{"formula": "Ni7Si", "sg": "Fm-3m", "case": "+1.2% uniaxial strain along [111]", "xc": "r²SCAN", "net magnetic moment μ [μB/atom]": 0.45}
{"formula": "Sc2Ni9Ga", "sg": "P4/mmm", "case": "+2.4% biaxial strain in the (001) plane, other dimensions held", "xc": "r²SCAN", "net magnetic moment μ [μB/atom]": 0.19}
{"formula": "Fe3Co3Pt4", "sg": "P3m1", "xc": "PBEsol", "net magnetic moment μ [μB/atom]": 1.41}
{"formula": "Ag2CrSe2F", "sg": "Pmmn", "case": "↑↓↑↓ spin stacking of (010) planes", "xc": "WC", "net magnetic moment μ [μB/atom]": 0.00}
{"formula": "Zn2Ni12CuAg", "sg": "Cmmm", "xc": "optPBE-vdW", "net magnetic moment μ [μB/atom]": 0.29}
{"formula": "MnCoSe2", "sg": "P-4m2", "xc": "LDA", "remark": "doubtful", "net magnetic moment μ [μB/atom]": 0.31}
{"formula": "Ti2Co3Ag2", "sg": "R3m", "xc": "r²SCAN", "net magnetic moment μ [μB/atom]": 0.71}
{"formula": "Np2Rh2In", "sg": "P4/mbm", "xc": "r²SCAN", "net magnetic moment μ [μB/atom]": 1.42}
{"formula": "Li5RuO4", "sg": "C2/m", "xc": "LDA", "net magnetic moment μ [μB/atom]": 0.29}
{"formula": "UAu2Si2", "sg": "P4/nmm", "xc": "BEEF-vdW", "remark": "not the ground state", "net magnetic moment μ [μB/atom]": 0.57}
{"formula": "MnB4", "sg": "Immm", "case": "up-up-down magnetic order", "xc": "HSE06", "net magnetic moment μ [μB/atom]": 0.05}
{"formula": "CeNiAs2", "sg": "P4/nmm", "xc": "r²SCAN", "net magnetic moment μ [μB/atom]": 0.06}
{"formula": "CoAu2In", "sg": "Pmmm", "xc": "r²SCAN", "remark": "doubtful: it relaxed to a cell whose proportions differ from the given one's by over 8%", "net magnetic moment μ [μB/atom]": 0.00}
{"formula": "MnTiF6", "sg": "Fm-3m", "case": "-1.5% biaxial strain parallel to (111), zero out-of-plane strain", "xc": "HSE06", "net magnetic moment μ [μB/atom]": 0.62}
{"formula": "V3NiS6", "sg": "R-3", "xc": "BEEF-vdW", "remark": "doubtful", "net magnetic moment μ [μB/atom]": 0.30}
{"formula": "LiOsF6", "sg": "R-3", "xc": "BEEF-vdW", "net magnetic moment μ [μB/atom]": 0.38}
{"formula": "LiCrS2", "sg": "P-3m1", "xc": "r2SCAN0", "remark": "not the ground state", "net magnetic moment μ [μB/atom]": 0.75}
{"formula": "Zr2CrWTa4C8", "sg": "P-1", "case": "biaxially strained by +3% in the (001) plane", "xc": "HSE06", "net magnetic moment μ [μB/atom]": 0.15}
{"formula": "VTe2", "sg": "Pa-3", "xc": "HSE06", "net magnetic moment μ [μB/atom]": 1.00}
{"formula": "GdSn3", "sg": "P4/mmm", "case": "-0.5% uniaxial strain along [110]", "xc": "HSE06", "net magnetic moment μ [μB/atom]": 0.00}
{"formula": "Sr8RuRhO12", "sg": "R-3", "xc": "PBEsol", "net magnetic moment μ [μB/atom]": 0.14}
{"formula": "Fe7Ru", "sg": "Fm-3m", "xc": "r²SCAN", "net magnetic moment μ [μB/atom]": 2.67}
{"formula": "MoRhCo6", "sg": "P4/mmm", "xc": "OFR2", "net magnetic moment μ [μB/atom]": 0.86}
{"formula": "EuCuBi", "sg": "P63/mmc", "xc": "HSE06", "net magnetic moment μ [μB/atom]": 2.34, "experimental value": "saturation moment per atom = 2.43 μB (hexagonal ZrBeSi-type, single crystal, in a saturating field, along c, 2 K, isothermal magnetisation up to 16 T)"}